formula, space group, case, theory, calculated Eg [eV], measured
alpha-Sr2VO4, I4/mmm, +1.5% biaxial strain in the (001) plane, LAK, 0.0, "Sr2VO4 (I4/mmm): band gap = 0.2 eV (film, optical conductivity)"
HfVPt2Se8, P2/m, spins ferromagnetic, rVV10, 0.0, -
orthorhombic Zr3SiN, No. 63, -, HSE, 0.0, -
orthorhombic Ti2W2Co2NiPt, No. 65, (001)-plane biaxial strain: +1%, N12-SX, 0.0, -
SiGe3, P3m1, +1.5% biaxial strain in the (0001) plane, HSEsol, 0.5, -
CsTaAs2O8, C2/m, -0.5% biaxial strain in the (010) plane, HSE, 5.0, -
monoclinic Ag4SnSiS2Te4, No. 8, [010] axis strained uniaxially by +3.6%, sX-LDA, 0.7, -
stibnite Sb2S3, No. 62, [001] axis strained uniaxially by -0.75%, r2SCAN+D3(BJ), 1.5, "unstrained Sb2S3 (stibnite, Pnma): band gap = 1.72 eV"
triclinic C4H8N2O2Se, No. 2, -, DD-r2SCANH, 4.9, -
cubic Ca6Ga2O, No. 225, -, AM05, 0.0, -
Al4NPAs2, P3m1, at 2 GPa, TM, 0.0, -
hexagonal Pt2Zn, No. 194, -, HSE, 0.0, -
trigonal ordered Hf0.2Ti0.8S2, No. 164, (0001)-plane biaxial strain: -3%, SCAN, 0.0, -
Ir2Co5, R-3m, -, GGA-PBEsol, 0.0, -
monoclinic Au2InGaSe2Te2, No. 5, -, HSE, 0.2, -
tetragonal K2MgCl2I2, No. 139, under an applied pressure of 1 GPa, MN12-SX, 4.9, -
HfVBr6, P-31m, spins parallel, HSE06+D3(BJ), 2.0, -
rhombohedral LaLuCu2O6, No. 155, under an applied pressure of 4 GPa, sX-LDA, 0.0, -
orthorhombic CSe2, No. 64, -, HISS, 3.4, -
rhombohedral Zr2Ti2Ru3N7, No. 160, -, GGA-PBEsol, 0.0, -
orthorhombic PbGe2SSe2, No. 44, -, revPBE0, 1.3, -
ordered GeS1.5Te0.5, -, sheet, HSE, 0.0, -
triclinic Zn3P2O8, No. 2, "ε = -2.25% along [010], all other strain components zero", PBEsol+D3(BJ), 3.5, -
Mo3WTe2S2Se4, Pm, -, r2SCAN+rVV10, 0.6, -